Sc2GaAl3 [R-3m] by r2SCAN meta-GGA => density of states within about 0.2 eV of the Fermi energy 0.522 states/eV per atom
Ta2SiGe [Cmmm] by LDA (VWN) => density of states within about 0.2 eV of the Fermi energy 0.438 states/eV per atom, mean Fermi speed 7.165 10⁵ m/s
CrNi3Zn2 [P4/mmm], constrained to the MoNi3Zn2 lattice by mBEEF => density of states within about 0.2 eV of the Fermi energy 0.716 states/eV per atom
Ti2CoH2 [I4/mmm] by DFT (PBEsol) => density of states within about 0.2 eV of the Fermi energy 0.633 states/eV per atom, degree of spin polarisation around EF 29.18 %, Voigt–Reuss–Hill shear modulus 64.19 GPa, Hill-averaged Young's modulus 170.8 GPa, single-crystal elastic constant C11 252.6 GPa, single-crystal elastic constant C12 98.16 GPa
La4CuIn3 [Pmm2], -1% uniaxial strain along [010] by HISS+SOC => density of states within about 0.2 eV of the Fermi energy 0.678 states/eV per atom
Sc4SnO2Se [P-6m2] by r2SCAN meta-GGA => density of states within about 0.2 eV of the Fermi energy 0.392 states/eV per atom
CuPtAl2 [Cmmm] by vdW-DF => density of states within about 0.2 eV of the Fermi energy 0.242 states/eV per atom
Ba4SiP [P4/mmm] by r2SCAN meta-GGA => density of states within about 0.2 eV of the Fermi energy 0.637 states/eV per atom, Drude ħω_p (rms average over x, y and z) 2.004 eV, bare in-plane plasma frequency ωp,ab 2.033 eV, unscreened plasma frequency along c 1.944 eV, ⟨ρλ⟩ (orientational average) 37.09 10⁻¹⁶ Ω m², basal-plane resistivity scaling figure of merit (ρ0λ) 35.74 10⁻¹⁶ Ω m²
HfMo2VC4 [I4/mmm], constrained to the HfNb2VC4 lattice by HSE06 hybrid DFT => density of states within about 0.2 eV of the Fermi energy 0.446 states/eV per atom
VNb3 [Fm-3m], constrained to the TiNb3 lattice by r2SCAN meta-GGA => density of states within about 0.2 eV of the Fermi energy 1.601 states/eV per atom, mean Fermi speed 4.381 10⁵ m/s, Drude ħω_p (rms average over x, y and z) 7.602 eV, ⟨ρλ⟩ (orientational average) 4.474 10⁻¹⁶ Ω m²
PtZnSi [P4/nmm] by MS2 => density of states within about 0.2 eV of the Fermi energy 0.347 states/eV per atom
BaGeN2 [P4/nmm] by DFT (PBEsol) => density of states within about 0.2 eV of the Fermi energy 0.283 states/eV per atom, Voigt–Reuss–Hill shear modulus 32.31 GPa, Hill-averaged Young's modulus 88.32 GPa, single-crystal elastic constant C11 158.4 GPa, single-crystal elastic constant C12 154.9 GPa, single-crystal elastic constant C13 51.80 GPa
Ca2Au [Cmce], ε_[100] = +0.5%, uniaxial by HISS => density of states within about 0.2 eV of the Fermi energy 0.585 states/eV per atom
SrAlO3 [Pm-3m], +4.5% shear deformation between [110] and [001] by DFT (PBEsol) => density of states within about 0.2 eV of the Fermi energy 0.728 states/eV per atom, E(ε) − E(0) 4.557 meV/atom, stress in shear 3.220 GPa
K2ZrRuO6 [Amm2] by revTPSS => density of states within about 0.2 eV of the Fermi energy 0.297 states/eV per atom
BaMnGe [P4/nmm] by TM => density of states within about 0.2 eV of the Fermi energy 0.884 states/eV per atom, degree of spin polarisation around EF -29.88 %, maximum local spin moment 3.674 μ_B; vs experiment: ordered moment 3.7 μB (for Mn, by neutron diffraction)
ScZrSi2As2 [P4mm] by HSE06 hybrid DFT => density of states within about 0.2 eV of the Fermi energy 0.384 states/eV per atom, Voigt–Reuss–Hill shear modulus 53.70 GPa, Hill-averaged Young's modulus 138.2 GPa, single-crystal elastic constant C11 193.1 GPa, single-crystal elastic constant C12 59.84 GPa, single-crystal elastic constant C13 72.47 GPa
ZrRh2Li [P4/mmm], +3.6% shear deformation between [110] and [001] by HSE12 => density of states within about 0.2 eV of the Fermi energy 0.322 states/eV per atom, mean Fermi speed 7.110 10⁵ m/s, E(ε) − E(0) 3.817 meV/atom, stress in shear 2.354 GPa
NiSi2P3 [Imm2], ε_[100] = +2%, uniaxial by DFT-LDA => density of states within about 0.2 eV of the Fermi energy 0.259 states/eV per atom, E(ε) − E(0) 3.247 meV/atom, applied uniaxial stress (σ > 0 for tension) 2.593 GPa
VMo2AlN4 [P3m1] by r2SCAN meta-GGA => density of states within about 0.2 eV of the Fermi energy 0.495 states/eV per atom
CrMn2Ga [Fm-3m], +1.2% biaxial strain parallel to (001) by r²SCAN+SOC (remark: doubtful: the run may have ended in a false, metastable or unconverged electronic or spin state) => density of states within about 0.2 eV of the Fermi energy 0.858 states/eV per atom, maximum local spin moment 3.817 μ_B, maximum absolute site-resolved orbital moment m_orb 0.021 μ_B
Nb4Ru3Al [P4/mmm] by DFT-LDA => density of states within about 0.2 eV of the Fermi energy 1.070 states/eV per atom
Ba2Ag2Al [Immm], constrained to the Sr2Ag2Al lattice by r2SCAN meta-GGA => density of states within about 0.2 eV of the Fermi energy 0.614 states/eV per atom
PtCoO2 [R-3m], +3% biaxial strain in the (10-10) plane, other dimensions held by r²SCAN+SOC (remark: doubtful: the average over energy may be far from the value at the Fermi level itself, and can even change the other way) => density of states within about 0.2 eV of the Fermi energy 0.161 states/eV per atom
MgTiRu2 [P4/mmm] by r2SCAN meta-GGA => density of states within about 0.2 eV of the Fermi energy 0.881 states/eV per atom, mean Fermi speed 4.115 10⁵ m/s, Drude ħω_p (rms average over x, y and z) 6.195 eV, bare in-plane plasma frequency ωp,ab 6.232 eV, unscreened plasma frequency along c 6.120 eV, ⟨ρλ⟩ (orientational average) 6.991 10⁻¹⁶ Ω m²
Ca2Rh3Pd [R-3m] by optB88-vdW => density of states within about 0.2 eV of the Fermi energy 0.879 states/eV per atom
PdCuAsSe [P4/nmm] by DFT (PBEsol) => density of states within about 0.2 eV of the Fermi energy 0.373 states/eV per atom
Pt2PdGa [P4/mmm] by r2SCAN meta-GGA => density of states within about 0.2 eV of the Fermi energy 0.468 states/eV per atom, mean Fermi speed 6.883 10⁵ m/s, Drude ħω_p (rms average over x, y and z) 6.820 eV, bare in-plane plasma frequency ωp,ab 6.929 eV, unscreened plasma frequency along c 6.596 eV, ⟨ρλ⟩ (orientational average) 8.450 10⁻¹⁶ Ω m²
NbCrCo [Imma], at 12 GPa by r²SCAN+rVV10 => density of states within about 0.2 eV of the Fermi energy 1.181 states/eV per atom
NbAuAl [I4mm] by r2SCAN meta-GGA => density of states within about 0.2 eV of the Fermi energy 0.548 states/eV per atom, mean Fermi speed 3.931 10⁵ m/s, Drude ħω_p (rms average over x, y and z) 4.170 eV, bare in-plane plasma frequency ωp,ab 4.693 eV, unscreened plasma frequency along c 2.848 eV, ⟨ρλ⟩ (orientational average) 12.82 10⁻¹⁶ Ω m²
TaNbP2 [Pmm2], +1.5% biaxial strain parallel to (010) by optPBE-vdW => density of states within about 0.2 eV of the Fermi energy 0.123 states/eV per atom, E(ε) − E(0) 6.821 meV/atom, mean in-plane stress σ∥ (positive = tensile) 4.554 GPa
Ti2VCN2 [Cm] by BLYP => density of states within about 0.2 eV of the Fermi energy 0.794 states/eV per atom, maximum local spin moment 0.004 μ_B